Simulation summary

At the DFT-LDA level, CrSe₂ (Fd-3m) shows a mean density of states in a window of roughly ±0.4 eV centred on E_F of 0.677 states/eV per atom, a spin polarisation in the vicinity of the Fermi level of 68.21 % and a largest on-site spin moment of 2.278 μB.
According to HSE06@PBE, BaCaF4 (P4/mmm) (on the lattice of BaSrF4) has a calculated energy band gap of 8.09 eV.
According to DFT (PBEsol), Mg2AgCd (Fm-3m) (at 4 GPa) has a lowest zone-centre optic mode frequency (negative when imaginary) of 92.45 cm-1.
At the PBE+D3(BJ) level, an ultrathin sheet of GeSSe (under an in-plane biaxial strain of +2%) shows a lowest zone-centre optic mode frequency (negative when imaginary) of 131.2 cm-1.
According to revPBE+D3(BJ), In₆Se₇ (P2₁/m) (at p = 6 GPa) has a mean density of states in a window of roughly ±0.4 eV centred on E_F of 0.148 states/eV per atom.
According to r2SCAN meta-GGA, B2 RuSi (at p = 12 GPa) has a calculated energy band gap of 0.00 eV. As measured, RuSi (P213) at ambient pressure has a band gap of 0.31 eV (activated resistivity).
According to r2SCAN meta-GGA, wurtzite SiGe (P6₃mc) (+2.4% [11-20] uniaxial strain) (remark: without LO-TO splitting) has a highest-frequency Γ mode without LO–TO splitting of 412 cm-1. In the lab, Si0.5Ge0.5 (diamond-type random alloy, Fd-3m) shows a highest zone-centre phonon of 490 cm⁻¹ (film, 300 K, Raman scattering).
According to PET-OMat-S (machine-learned potential), Cd₄HgTe₅ (R3m) ((0001) biaxial strain, ε = -1.6%) has an energy relative to the unstrained structure of 3.716 meV atom⁻¹ and an average in-plane stress (σ_xx + σ_yy)/2 (tensile > 0) of -1.052 GPa.